Calculated properties

With EV93, we obtain for W₃CrO₁₂ [I4mm] (on the lattice of W3MoO12) a reflectance at 589 nm of 29.12 %, a refractive index at 589 nm of 2.652, a refractive index at 193 nm of 0.948 and an extinction coefficient at 193 nm of 1.261. Calculations on Hf₄Se₃S [C2] with PET-OMat-S (machine-learned potential) yield a bulk modulus of 138 GPa. Calculations on La2Pd3Au4 [Fmmm] (-2% biaxial strain in the (100) plane) with PET-OMat-S (machine-learned potential) yield an energy relative to the unstrained cell of 11.08 meV/atom and a mean in-plane stress, positive in tension of -4.496 GPa. Calculations on Mg3NbIr4 [Cmmm] with HISS yield a calculated band gap of 0.00 eV. With PBEsol, we obtain for Sr4Al5Ga [Amm2] a density of states within about 0.2 eV of the Fermi level of 0.668 states/eV per atom, a shear modulus (Hill average) of 23.07 GPa, a Young's modulus (Hill average) of 57.19 GPa, a Poisson's ratio (Hill average) of 0.240, a longitudinal speed of sound in a polycrystal of 4.602 km/s and a transverse speed of sound in a polycrystal of 2.693 km/s. Calculations on C₂H₆O₆ [P2₁/c] with HSE06+D3 yield a calculated band gap of 5.47 eV. Calculations on CoAu₂In₂ [P3m1] with WC yield a net magnetic moment of 0.18 μB per atom. With SevenNet-0 (machine-learned potential), we obtain for Ti3Pt12Cu [P4/mmm] a bulk modulus of 227 GPa. With HSE06, we obtain for Zr₃Pt₄As₄ [I4̄2m] (on the lattice of Zr3Pt4Sb4) a mean electron effective mass of 0.19 electron masses. Calculations on Ni₂Ag₂Cu₃Al₃ [Cm] (at 9 GPa) with PET-OMat-S (machine-learned potential) yield a volume of 13.3 Å³ per atom. With r²SCAN+D3(BJ), we obtain for C₂₆H₁₂F₂N₂O₄ [P2₁/c] (at 2 GPa) a calculated band gap of 1.53 eV. With LDA, we obtain for Zr₂FeZn₃ [P6₃/mmc] a density of states within about 0.4 eV of the Fermi level of 0.964 states/eV per atom and a spin polarisation near the Fermi level of -15.75 %. Calculations on TbTeF [P4/nmm] with MS-B86bl yield a spin polarisation near the Fermi level of -95.68 % and a largest spin moment on one atom of 5.746 μB. Calculations on Pb₂ScBiSn₂O₉ [Cmmm] with PBEsol (remark: doubtful) yield a mean electron effective mass of 0.40 electron masses. Calculations on Zr₂N₂BrI [Pmm2] with LDA yield a mean electron effective mass of 0.41 electron masses. With r2SCAN, we obtain for La₂Sc₃LuO₉ [P3m1] a volume of 13.1 Å³ per atom. With PBEsol, we obtain for ZnMoF₆ [P4/mmm] (P4/mmm order with 33% unlike pairs) a net magnetic moment of 0.22 μB per atom. Calculations on HfZrTi₂O₈ [Pm] with MS2 yield a hole mass (harmonic mean over directions) of 1.895 m_e. With r²SCAN+rVV10, we obtain for ZrMoS₂Te₂ [P6̄m2] a formation energy of -0.98 eV per atom. With SCAN+rVV10, we obtain for CdTe [I4/mmm] a volume of 31.7 Å³ per atom. In the lab, CdTe (F-43m) shows a volume of 34.01 Å³/atom (diffraction). With WC, we obtain for Sc₃AlO [Pm3̄m] a density of states within about 0.2 eV of the Fermi level of 0.672 states/eV per atom. With optB88-vdW, we obtain for dolomite CaMgC₂O₆ (remark: doubtful) a hole mass (harmonic mean over directions) of 4.084 m_e. Calculations on CaGe₂P₂ [R3̄m] (+1.6% biaxial strain in the (0001) plane, other dimensions held) with PET-MAD-S 1.6 (machine-learned potential) yield an energy relative to the unstrained cell of 5.040 meV/atom and a mean in-plane stress, positive in tension of 2.331 GPa. With LAK, we obtain for LuTaO₄ [Cmc2₁] (+1% uniaxial strain along [001]) a hole mass (harmonic mean over directions) of 1.919 m_e. With TM, we obtain for CsAgC₂ [P4₂/mmc] a formation energy of 0.43 eV per atom. With LDA, we obtain for Na₂AgAuS₂ [P6̄m2] a calculated band gap of 0.00 eV. With SCAN+rVV10, we obtain for Ga₃B₃N₄As₂ [Amm2] a formation energy of -0.02 eV per atom. With MS0, we obtain for Pd₅Au₄ [C2/m] a density of states within about 0.2 eV of the Fermi level of 1.049 states/eV per atom. With CAM-B3LYP, we obtain for C₂₈H₁₄Cl₂N₄ [P1̄] (remark: doubtful: the k-mesh, or the interpolation on it, may be too coarse) a calculated band gap of 1.72 eV. Calculations on MgRuCuZn [Pmmm] (+3.6% biaxial strain in the (001) plane) with PET-MAD-S 1.6 (machine-learned potential) yield a volume of 14.1 Å³ per atom. With HSE06, we obtain for Pt₂ZnGe₂ [P3̄m1] (at 2 GPa) a density of states within about 0.2 eV of the Fermi level of 0.239 states/eV per atom. Calculations on Mo₂RuNiSi₂ [F4̄3m] with PBEsol yield a net magnetic moment of 0.13 μB per atom.